Simulation summary

Calculations on the (100) surface plane of hafnium tungsten oxide (HfWO₄) (Pmn2₁) (7.6 Å thick layer) with DFT (PBE) yield a density of states N(E) averaged over approximately EF ± 0.2 eV of 0.325 states/eV per atom. With revPBE+D3(BJ), we obtain for the (10-10) surface plane of tin germanide (SnGe) (P-3m1) (H-terminated 7.4 Å slab) a vacuum work function of 4.10 eV. Calculations on a neutral Si-on-Ge antisite in Ir4SiGe3 (R3) (32-atom cell) with DFT (r2SCAN) yield a mean outward relaxation of the nearest neighbours around the defect of -0.029 angstrom and a greatest distance moved by any host atom of 0.067 angstrom. With DFT (PBE), we obtain for In2GaAs3 (I-4m2) a theoretical highest occupied to lowest unoccupied eigenvalue gap of 0.000 eV. With GFN1-xTB (tight binding), we obtain for SnSi₅Ge₁₀ (Imm2) an alloy formation enthalpy from the Amm2 parent compounds Sn₃Ge₅ and Si₃Ge₅ of 8.644 meV per atom. Calculations on substitutional Cl on the Te site (Cl_Te) (site 1 of 3) in Mo₂SeTe₃ (P3m1) (on 1 of 12 sublattice sites) with rev-vdW-DF2 yield a lattice parameter a of 3.446 angstrom, a unit-cell edge length c of 13.81 angstrom, a doped-site bond distance d_avg, averaged over the 3 nearest neighbours of 2.490 angstrom and a change in average atomic volume of -1.533 %. With DFT (PBE), we obtain for Pb2WO5 (C2/m) a W–neighbour distance averaged over the 4 closest atoms of 1.802 angstrom. Calculations on indium gallium nitride (InGaN₂) (Pmc2₁) with DFT (PBE) yield a theoretical minimum direct band gap of 0.597 eV. When In0.5Ga0.5N (alloy, wurtzite, P63mc) is measured, the band gap is 1.75 eV (film, 295 K, optical absorption). With PW91, we obtain for Tl₂As₂TiS₆ (P-3) a theoretical minimum direct band gap of 1.067 eV. Calculations on neutral H at an interstitial site (Hᵢ) in lanthanum yttrium chloride (LaYCl₆) (P-6) (supercell of 24 atoms) with DFT (PBEsol) yield a theoretical largest energy gap near the Fermi level of 2.186 eV and a theoretical highest occupied to lowest unoccupied eigenvalue gap of 0.000 eV. Calculations on the Cu₂ClBr(010) surface (Pmc2₁) (19.9 Å thick layer) with DFT (PBEsol) yield an ionisation energy of 5.05 eV. With DFT (PBE), we obtain for aluminum gallium arsenide (Al₂GaAs₃) (Imm2) an average volume per atom of 23.8 Å3/atom.